Computed values

Within rigid-ion Morse (force field), Ba2SnTiO6 [P4/mmm, #123] (+4.5% biaxial strain in the (001) plane) (remark: without LO-TO splitting) is found to have a highest-frequency Γ mode without LO–TO splitting of 777 cm^-1. HfTe2 [P-3m1] was studied in PBE+D3(BJ) (remark: without LO-TO splitting), where its highest-frequency Γ mode without LO–TO splitting equals 185 cm^-1. 1T-TiS2 [P-3m1, #164] (+1% biaxial strain in the (0001) plane) was studied in rev-vdW-DF2 (remark: without LO-TO splitting), where its highest-frequency Γ mode without LO–TO splitting equals 364 cm^-1. When unstrained Bi2Te2Se (ordered tetradymite, quintuple layers Te-Bi-Se-Bi-Te, R-3m) is measured, the highest zone-centre phonon is 154.6 cm⁻¹ (single crystal, 10 K, Raman scattering). Within SevenNet-0+D3(BJ) (machine-learned potential), Bi2Te2Se [R-3m, #166] (-3% biaxial strain in the (0001) plane) (remark: without LO-TO splitting) is found to have a highest-frequency Γ mode without LO–TO splitting of 151 cm^-1. ordered Cd2BeS1.5Se1.5 [P3m1, #156] was studied in MACE-MPA-0 (machine-learned potential) (remark: without LO-TO splitting), where its highest-frequency Γ mode without LO–TO splitting equals 546 cm^-1. AgCu2Al2 [R3m, #160] was studied in PET-OMat-S (machine-learned potential) (remark: without LO-TO splitting), where its highest-frequency Γ mode without LO–TO splitting equals 308 cm^-1. ordered W0.25Mo0.75N [C2/m, #12] was studied in PET-OMAD-S (machine-learned potential) (remark: without LO-TO splitting), where its highest-frequency Γ mode without LO–TO splitting equals 629 cm^-1. Within DFT (r2SCAN), AlAg [Pm-3m, #221] (remark: without LO-TO splitting) is found to have a highest-frequency Γ mode without LO–TO splitting of 190 cm^-1. Measurements on AlSb (F-43m) at ambient pressure find a highest zone-centre phonon of 319 cm⁻¹ (infrared reststrahlen reflectivity). AlSb [F-43m] (at 1.5 GPa) was studied in PET-OMat-S (machine-learned potential) (remark: without LO-TO splitting), where its highest-frequency Γ mode without LO–TO splitting equals 315 cm^-1. Within PET-OMAD-S (machine-learned potential), SnHfGe2 [R3m, #160] (remark: without LO-TO splitting) is found to have a highest-frequency Γ mode without LO–TO splitting of 245 cm^-1. Within PET-OMAD-S (machine-learned potential), Ag3In2CoO6 [C2/m, #12] (remark: without LO-TO splitting) is found to have a highest-frequency Γ mode without LO–TO splitting of 590 cm^-1. Within DFT (PBE), CuAu-ordered Ga0.5Al0.5As [P-4m2, #115] (+2% biaxial strain in the (001) plane) (remark: without LO-TO splitting) is found to have a highest-frequency Γ mode without LO–TO splitting of 347 cm^-1. Within PBE+U, NiNaF3 [Pm-3m, #221] (remark: doubtful; without LO-TO splitting) is found to have a highest-frequency Γ mode without LO–TO splitting of 485 cm^-1. Within PET-OMAD-S (machine-learned potential), WMoAl10 [P312] (remark: without LO-TO splitting) is found to have a highest-frequency Γ mode without LO–TO splitting of 393 cm^-1. Experimentally, WSi2 (I4/mmm) has a highest zone-centre phonon of 450 cm⁻¹ (film, Raman scattering). tetragonal WSi2 (-1.5% biaxial strain in the (100) plane) was studied in MACE-MPA-0 (machine-learned potential) (remark: without LO-TO splitting), where its highest-frequency Γ mode without LO–TO splitting equals 428 cm^-1. Within PET-OMAD-S (machine-learned potential), Al3AsSb2 [P3m1, #156] (remark: without LO-TO splitting) is found to have a highest-frequency Γ mode without LO–TO splitting of 345 cm^-1. Within AM05, a sheet of MoSTe (+2% biaxial strain in its plane) (remark: without LO-TO splitting) is found to have a highest-frequency Γ mode without LO–TO splitting of 403 cm^-1. B2 TiRu [Pm-3m] (at 4.5 GPa) was studied in MACE-MPA-0 (machine-learned potential) (remark: without LO-TO splitting), where its highest-frequency Γ mode without LO–TO splitting equals 219 cm^-1. Within MACE-MPA-0 (machine-learned potential), AgSbSeTe [P3m1, #156] (+1% biaxial strain in the (0001) plane) (remark: without LO-TO splitting) is found to have a highest-frequency Γ mode without LO–TO splitting of 137 cm^-1. Within DFT (PBEsol), hcp Co (+1.2% biaxial strain in the (0001) plane) (remark: without LO-TO splitting) is found to have a highest-frequency Γ mode without LO–TO splitting of 267 cm^-1. Hf2MoRu3Si3 [Amm2] was studied in PET-OMAD-S (machine-learned potential) (remark: without LO-TO splitting), where its highest-frequency Γ mode without LO–TO splitting equals 433 cm^-1. Within PET-MAD-S 1.6 (machine-learned potential), HfTi2N3 [P-3m1] (remark: without LO-TO splitting) is found to have a highest-frequency Γ mode without LO–TO splitting of 557 cm^-1. ordered Ga0.5Al0.5P0.25Sb0.75 [Pm, #6] (+2.25% biaxial strain in the (001) plane) was studied in DFT (PBEsol) (remark: without LO-TO splitting), where its highest-frequency Γ mode without LO–TO splitting equals 374 cm^-1. TiTaSiGe [Pmm2] was studied in PET-OMAD-S (machine-learned potential) (remark: without LO-TO splitting), where its highest-frequency Γ mode without LO–TO splitting equals 422 cm^-1. Within DFT (LDA), B2NP [P3m1, #156] (remark: without LO-TO splitting) is found to have a highest-frequency Γ mode without LO–TO splitting of 990 cm^-1. Within DFT (PBE), AlGaO3 [R32, #155] (remark: without LO-TO splitting) is found to have a highest-frequency Γ mode without LO–TO splitting of 681 cm^-1. Cs3GaP2 [C2/c, #15] was studied in PET-OMat-S (machine-learned potential) (remark: without LO-TO splitting), where its highest-frequency Γ mode without LO–TO splitting equals 462 cm^-1. Within MACE-MPA-0 (machine-learned potential), Cu2CdGeO4 [P-3m1, #164] (remark: without LO-TO splitting) is found to have a highest-frequency Γ mode without LO–TO splitting of 628 cm^-1. Measurements on ScN (Fm-3m) find a highest zone-centre phonon of 340.7 cm⁻¹ (film, spectroscopic ellipsometry). Within DFT (PBE), B1 ScN (remark: without LO-TO splitting) is found to have a highest-frequency Γ mode without LO–TO splitting of 280 cm^-1. KScHf2O6 [Pmm2, #25] was studied in PET-OMat-S (machine-learned potential) (remark: without LO-TO splitting), where its highest-frequency Γ mode without LO–TO splitting equals 754 cm^-1. Within rigid-ion Morse (force field), BaZrSn2O7 [Imma, #74] (remark: without LO-TO splitting) is found to have a highest-frequency Γ mode without LO–TO splitting of 1100 cm^-1. Within DFT (PBEsol), CdHgSe2 [P-4m2] (+0.5% biaxial strain in the (001) plane) (remark: without LO-TO splitting) is found to have a highest-frequency Γ mode without LO–TO splitting of 181 cm^-1.